Calculated properties

HfW4Se10 (P-3m1) by LDA (remark: doubtful: it includes the strain energy of another functional's geometry) -> enthalpy of formation -0.48 eV atom⁻¹
Pb4S3Te (C2/m) by PET-OMat-S (machine-learned potential) -> enthalpy of formation -0.49 eV atom⁻¹
WSnS2Se2 (P-3m1) by vdW-DF (remark: doubtful: it includes the strain energy of another functional's geometry) -> enthalpy of formation -0.29 eV atom⁻¹
CO2 (Fm-3m) by BEEF-vdW -> enthalpy of formation 2.31 eV atom⁻¹
hexagonal Laves phase TaCr2 by HSE06 -> enthalpy of formation 0.61 eV atom⁻¹; vs measured: TaCr2 (Fd-3m): formation enthalpy -26.99 kJ/mol (298 K, heat capacity combined with earlier thermochemical measurements)
TiHfN2 (R-3m) by PBEsol -> enthalpy of formation -1.95 eV atom⁻¹
AlB2-type CrB2 by r²SCAN (remark: doubtful: it includes the strain energy of another functional's geometry) -> enthalpy of formation -0.31 eV atom⁻¹; vs measured: formation enthalpy -31 kcal/mol (C32, hexagonal)
MgLa3Mn (Pm-3m) by r2SCAN-L -> enthalpy of formation 0.12 eV atom⁻¹